Simulation summary

With DFT-r2SCAN, we obtain for AgBTe$_2$ (space group No. 122) a volume of 24.3 Å³/atom. Calculations on the (1 1 0) face of Ba$_5$Ta$_2$O$_{10}$ (space group No. 36) with DFT-r2SCAN yield a surface energy of 0.73 J/m2. With DFT-r2SCAN, we obtain for ScIn (space group No. 123) a density of 5.95 g/cm³, an energy above competing phases of -63 meV/atom, a cohesive energy of 3.76 eV/atom and a states at Fermi level of 0.54 per eV per atom. Calculations on Sc$_6$AsS$_3$ (space group No. 11) with DFT-r2SCAN yield a volume of 19.7 Å³/atom. Calculations on Tl$_2$CdSnTe$_4$ (space group No. 121) (temperature: 900, bands: hse06, carriers: holes, doping: 19) with strained cells' levels (r²SCAN, without spin-orbit coupling) yield a holes' deformation potential of 3.9 eV. With DFT-r2SCAN, we obtain for CuGa$_2$AsS$_2$ (space group No. 119) a volume of 20.0 Å³/atom. Calculations on SnWO$_4$ (space group No. 52) (gap: own, wavelength: 589, thickness: 500) with DFT-r2SCAN yield a calculated height of the onset of absorption above the band gap of 0.12 eV, a calculated Kane energy of the transition across the least direct gap of 0.03 eV, a refractive index at 589 nm of 2.72 and a birefringence at 589 nm of 0.324. Experiment gives MnFe2O4 (spinel, Fd-3m) a bulk modulus of 185 GPa. Calculations on MnFe$_2$O$_4$ (space group No. 74) with r²SCAN+U yield a bulk modulus of 182 GPa. With DFT-r2SCAN, we obtain for L12 TiPd$_3$ (space group No. 221) a net magnetic moment of 0.00 μB/atom. Calculations on KAs (space group No. 19) with DFT-r2SCAN yield a density of 3.02 g/cm³, an energy above competing phases of -24 meV/atom and a cohesive energy of 2.45 eV/atom. With a fit to the RPA's screening (on r²SCAN's bands), we obtain for MgSnO$_3$ (space group No. 161) an inverse range of the screening of 1.43 Å⁻¹. When Ba2NiWO6 (Fm-3m) is measured, the volume is 13.12 Å³/atom (diffraction). Calculations on double perovskite Ba$_2$NiWO$_6$ with r²SCAN, at 300 K with vibrations yield a volume at 300 K with vibrations by r2SCAN of 13.31 Å³ per atom. With DFT-r2SCAN, we obtain for the (311) surface of Ag2HgSiO4 (space group Fmm2) (remark: perhaps lowered by a distortion) a surface energy of 0.68 J/m2. With r²SCAN+U, we obtain for CoSb$_2$O$_6$ (space group No. 162) a formation energy of -1.55 eV/atom. With Boltzmann equation in r²SCAN+U, we obtain for LiV$_4$O$_5$F$_7$ (space group No. 1) a share of the lattice thermal conductivity that is tunnelling between modes at 300 K by the Boltzmann equation in r2SCAN+U of 13.69 % and a mean width of the phonons, as a share of their frequency, at 300 K by the Boltzmann equation in r2SCAN+U of 2.49 %. With r²SCAN+rVV10, we obtain for BaGaBi$_2$ (space group No. 139) a net magnetic moment of 0.00 μB/atom. With DFT-r2SCAN, we obtain for the (120) surface of MgCdO2 (space group Pna21) a surface energy of 1.18 J/m2. Calculations on Tb2Hf2O5Se2 (space group I4/mmm) with DFT-r2SCAN yield an electronic permittivity by r2SCAN of 5.25. With Meep, on r²SCAN+rVV10, we obtain for Ba$_{10}$Ge$_7$O$_3$ (space group No. 187) a wire-grid extinction ratio at 248 nm of 24.7 dB and a wire-grid transmittance at 248 nm of 44 %. Calculations on Sc$_4$SiN$_3$ (space group No. 194) with DFT-r2SCAN yield a root-mean-square Fermi velocity of 6.30 10⁵ m/s, a plasma frequency along a of 3.96 eV, a plasma frequency along b of 3.96 eV and a plasma frequency along c of 1.57 eV. Calculations on ZnIn$_2$SnO$_6$ (space group No. 146) with DFT-HSE06 yield a lattice thermal conductivity along a at 300 K by the Boltzmann equation in HSE06 of 6.50 W/(m K), a lattice thermal conductivity along b at 300 K by the Boltzmann equation in HSE06 of 6.50 W/(m K), a lattice thermal conductivity along c at 300 K by the Boltzmann equation in HSE06 of 5.94 W/(m K), a free path beyond which half of the heat is carried at 300 K by the Boltzmann equation in HSE06 of 52.9 nm, a mean lattice thermal conductivity with one isotope of each element at 300 K by the Boltzmann equation in HSE06 of 6.35 W/(m K) and a share of the heat-carrying phonons' scattering that is by four-phonon collisions at 300 K by the Boltzmann equation in HSE06 of 9.9 %. Calculations on PbGa$_2$O$_4$ (space group No. 40) with DFT-r2SCAN yield a calculated least direct gap of 4.00 eV. With Boltzmann equation in r²SCAN+rVV10, with Hg's mass set to 65.4, we obtain for Mg$_2$HgZnSe$_4$ (space group No. 121) (temperature: 300, mass of: Hg, mass: 65.4) a mean lattice thermal conductivity at 300 K by the Boltzmann equation in r2SCAN, with one element's mass changed of 3.78 W/(m K), a lattice thermal conductivity in its best direction at 300 K by the Boltzmann equation in r2SCAN, with one element's mass changed of 3.97 W/(m K), a lattice thermal conductivity in its worst direction at 300 K by the Boltzmann equation in r2SCAN, with one element's mass changed of 3.39 W/(m K), a ratio of the best direction's lattice thermal conductivity to the worst's at 300 K by the Boltzmann equation in r2SCAN, with one element's mass changed of 1.17, a mean lattice thermal conductivity with one isotope of each element at 300 K by the Boltzmann equation in r2SCAN, with one element's mass changed of 3.86 W/(m K) and a mean width of the phonons, as a share of their frequency, at 300 K by the Boltzmann equation in r2SCAN, with one element's mass changed of 1.58 %. Calculations on the (1 0 0) face of Sc$_5$Tc (space group No. 12) with DFT-r2SCAN yield a work function of 2.88 eV.